Calculated properties

Within HSE06@PBE, lead(IV) fluoride (PbF₄) in I4/mmm, tetragonal (+1.5% biaxial (001) strain at constant perpendicular cell length) is found to have a computed band gap of 3.68 eV.
Within hybrid DFT (HSE06), Cd₃Zn₃S₂Se₄ in P3m1, trigonal (-0.8% strain applied along the [11̄00] axis) is found to have a computed band gap of 1.76 eV.
Within MN12-L, Sr4CdCuP2As2 in Pm is found to have a computed band gap of 0.00 eV.
Within GW (G0W0@HSE06), half-Heusler YPdSb in F-43m is found to have a computed band gap of 0.64 eV.
AgInGa₄Te₂S₂Se₄ in P2, monoclinic was studied in optB88-vdW, where its computed band gap equals 0.26 eV.
LaNiIn₂Si in Imm2, orthorhombic (using the LaPdIn₂Si cell parameters) was studied in WC, where its computed band gap equals 0.00 eV.
Au3SiF7 in Cm (on the lattice of Ag3SiF7) was studied in MS0, where its computed band gap equals 0.00 eV.
B19 MoIr in Pmma, orthorhombic (-1% equibiaxial strain in (001)) was studied in DFT (r2SCAN), where its computed band gap equals 0.00 eV. Measurements on unstrained MoIr (Pmma) find a band gap of 0 eV (a metal, no gap).
AuSbS₂ in P1̄, triclinic was studied in DD-RSH-CAM, where its computed band gap equals 1.62 eV.
Within HISS, InSb₃STe₅ in Pm, monoclinic is found to have a computed band gap of 0.48 eV.
Within HSE06+D3, LiYCl₄ in C2/m, monoclinic is found to have a computed band gap of 5.21 eV.
Within HSE06+D3(BJ), AsP7 in P1 is found to have a computed band gap of 0.37 eV.
SrCd₂F₆ in P3̄1m, trigonal was studied in DFT (r2SCAN), where its computed band gap equals 4.76 eV.
Within hybrid DFT (HSE06), SrAgZn in Imm2, orthorhombic is found to have a computed band gap of 0.00 eV.
Within DFT (r2SCAN), InAl₂N₃ in I4̄m2, tetragonal is found to have a computed band gap of 2.22 eV.
Rb₂Zn₂OS₂ in C2/m, monoclinic was studied in DFT-PBEsol, where its computed band gap equals 2.30 eV.
ScAuAg in I4mm, tetragonal was studied in HSE12s, where its computed band gap equals 0.00 eV.
CoPt4Ni in P4/mmm (+0.75% uniaxial strain along [100]) was studied in DFT-PBEsol, where its computed band gap equals 0.00 eV.
Within LDA (VWN), PtTe in R3̄m, rhombohedral (+1.6% biaxial (0001) strain at constant perpendicular cell length) is found to have a computed band gap of 0.00 eV. In the lab, unstrained PtTe (R-3m) shows a band gap of 0 eV (a metal, no gap).
Within DFT (r2SCAN), Cs2GeCl2I2 in I4/mmm (on the lattice of Cs2SnCl2I2) is found to have a computed band gap of 1.96 eV.
NaNCO in Cmcm, orthorhombic was studied in evGW0@PBEsol, where its computed band gap equals 8.36 eV.
Within HISS, γ′-TiNi₃ is found to have a computed band gap of 0.00 eV.
Within hybrid DFT (HSE06), Mg₈Cu₂AlZn in P422, tetragonal (+1% uniaxial deformation along [001], cell otherwise fixed) is found to have a computed band gap of 0.00 eV.
Within hybrid DFT (HSE06), BaSrPdAg in F4̄3m, cubic is found to have a computed band gap of 0.00 eV.